formula & space group & system & lab value & functional & result \\
\hline
rhombohedral Cd1 S2 Sn1 & R3m & -1.5% uniaxial strain along [1-100] & - & PBE0@PBE & calculated band-gap energy 0.99 eV \\
cubic ordered GaAs$_{0.75}$P$_{0.25}$ & P-43m & - & - & GFN1-xTB (tight binding) & lowest q = 0 optical phonon frequency ν$_{opt}$ (minus sign if imaginary) 67.19 cm^-1 \\
Cs2PbGeI6 & P4/mmm & - & - & DFT (PBE) & directional harmonic mean hole mass ⟨1/m$_{h}$*⟩⁻¹ 0.117 m₀ \\
tetragonal Co3 Fe2 Pt3 & P-4m2 & +2.4% uniaxial strain along [001] & - & DFT (PBE) & volume 13.2 Å^3/atom \\
rhombohedral Bi1 Sb1 Se3 & R3m & -0.5% uniaxial strain along [11-20] & - & PBE+D3(BJ) & average Poisson strain 0.164 % \\
In4Se3S & P3m1 & - & - & PET-OMAD-S+D3(BJ) (machine-learned potential) & formation energy per atom -0.46 eV per atom \\
cubic perovskite lanthanum gallate & - & - & LaGaO3 (orthorhombic perovskite, Pnma): band gap = 4.4 eV & PBE0 & calculated band-gap energy 5.37 eV \\
cubic Ba1 Fe1 H6 Mg1 & F-43m & - & - & hybrid DFT (HSE06) & calculated E$_{g}$ (direct) 3.224 eV \\
trigonal Pt1 Se4 Zr1 & P-3m1 & -1% uniaxial strain along [11-20] & - & DFT (LDA) & calculated band-gap energy 0.00 eV \\
monoclinic Co1 Fe1 Ni2 & Cm & +3% biaxial strain in the (001) plane & - & MEAM (force field) & volume 11.6 Å^3/atom \\
B20 cobalt monosilicide & - & - & C11 = 345.3 GPa (single crystal, 300 K), C12 = 133.2 GPa (single crystal, 6.5 K, sound velocities), C44 = 115.9 GPa (single crystal, 300 K) & GFN1-xTB (tight binding) & VRH shear modulus G 74.44 GPa; Hill-averaged Young's modulus 198.1 GPa; c$_{11}$ 316.8 GPa; c$_{12}$ 134.0 GPa; c$_{44}$ 64.88 GPa \\
trigonal C2 Mo1 Ti1 & P3m1 & - & - & DFT (PBE) & density of electronic states g(E) within roughly 0.2 eV on either side of the Fermi level 0.505 states/eV per atom \\
hexagonal C2 N3 Nb2 W3 & P-6m2 & - & - & DFT (PBE) & volume 10.7 Å^3/atom \\
trigonal ordered Cd$_{0.5}$Zn$_{0.5}$S$_{0.5}$Se$_{0.5}$ & P3m1 & at 4 GPa & - & PET-OMAD-S (machine-learned potential) & lowest q = 0 optical phonon frequency ν$_{opt}$ (minus sign if imaginary) 27.24 cm^-1 \\
double perovskite cesium silver indium bromide & Fm-3m & - & - & PET-OMat-S (machine-learned potential) & VRH shear modulus G 8.43 GPa; Hill-averaged Young's modulus 22.46 GPa; c$_{11}$ 31.53 GPa; c$_{12}$ 17.64 GPa; c$_{44}$ 9.59 GPa; isotropic Poisson ratio (VRH) 0.332 \\
orthorhombic ordered Sc$_{0.75}$In$_{0.25}$N & Pmmm & - & - & DFT (PBEsol) & lowest q = 0 optical phonon frequency ν$_{opt}$ (minus sign if imaginary) 125.7 cm^-1 \\